Simulation summary

We ran DFT (r2SCAN) on aluminum tantalum oxide (AlTa<sub>2</sub>O<sub>6</sub>) (P4<sub>2</sub>/mnm) and found that its net magnetic moment is 0.00 μB/atom.
When ordered Ge<sub>0.75</sub>Si<sub>0.25</sub>O<sub>2</sub> (P3<sub>2</sub>21) is calculated with r2SCANh, the theoretical least direct gap is 5.69 eV, the density is 3.89 g/cm³ and the energy above competing phases is 49 meV/atom.
When a (22-1) slab of mercury zinc selenide (HgZn<sub>2</sub>Se<sub>3</sub>) (Cc) is calculated with DFT (r2SCAN), the surface energy is 0.43 J/m2.
When cesium bismuth antimonide (Cs<sub>5</sub>Bi<sub>2</sub>Sb<sub>2</sub>) (C2/m) is calculated with r2SCAN+rVV10, the plasma frequency along a is 1.14 eV, the plasma frequency along b is 1.07 eV, the plasma frequency along c is 1.23 eV and the highest plasma frequency of any direction is 1.24 eV.
When a (131) slab of neodymium nickel germanide (NdNiGe<sub>2</sub>) (Cmcm) (spin-restricted) is calculated with DFT (r2SCAN), the surface energy is 1.14 J/m2.
When NiAs-type ScTe (P63/mmc) is calculated with r2SCAN+rVV10, the volume is 25.4 Å³/atom.
We ran Meep, on r2SCAN+rVV10 on titanium selenide (Ti<sub>5</sub>Se<sub>8</sub>) (C2/m) and found that its wire-grid extinction ratio at 193 nm is 17.8 dB and its wire-grid transmittance at 193 nm is 27 %.
We ran DFT (r2SCAN) on lutetium gallium oxide (Lu<sub>3</sub>GaO<sub>6</sub>) (R-3) and found that its shear modulus is 73 GPa and its Young's modulus is 191 GPa.
We ran HSEsol on TiGe2O6 (P42/mnm) and found that its formation energy is -2.28 eV/atom.
When aluminum antimonide (AlSb) is calculated with DFT (r2SCAN) (remark: without LO-TO splitting), the highest zone-center phonon frequency is 315 cm-1. In experiments on AlSb (F-43m), the highest zone-centre phonon is 319 cm⁻¹ (infrared reststrahlen reflectivity).
We ran DFT (r2SCAN) on a (015) slab of vanadium gallium carbide (V<sub>5</sub>GaC<sub>2</sub>) (Immm) and found that its surface energy is 2.82 J/m2.
We ran r2SCAN+rVV10 on SnC<sub>2</sub>O<sub>4</sub> (C2/c) and found that its bulk modulus is 21 GPa.
We ran hybrid DFT (HSE06) on Cu3NbSe2S2 (Cmm2) and found that its theoretical least direct gap is 2.85 eV.
When α-Ti<sub>2</sub>Se is calculated with r2SCAN+rVV10, the width of the hyperbolic range of photon energy is 0.00 eV, the chroma C* is 3, the lightness L* is 78, the redness a* is 0.00, the yellowness b* is 3 and the least plasma energy over polarisations is 1.77 eV.
We ran Eliashberg theory (on r2SCAN's linear response, with PBEsol's spin-orbit correction) on gold antimonide (Au<sub>2</sub>Sb<sub>3</sub>) (P6<sub>3</sub>/mmc) (spin-orbit: if heavy) and found that its coherence length without defects in r2SCAN, with any correction for spin-orbit coupling is 200 nm, its spread of the superconducting gap over the Fermi surface in r2SCAN, with any correction for spin-orbit coupling is 38 % and its product of λ and the phonons' mean square energy in r2SCAN, with any correction for spin-orbit coupling is 70 meV².
We ran strained cells' levels (r2SCAN, without spin-orbit coupling) on cubic BaSnO3 (Pm-3m) and found that its holes' deformation potential is 2.4 eV.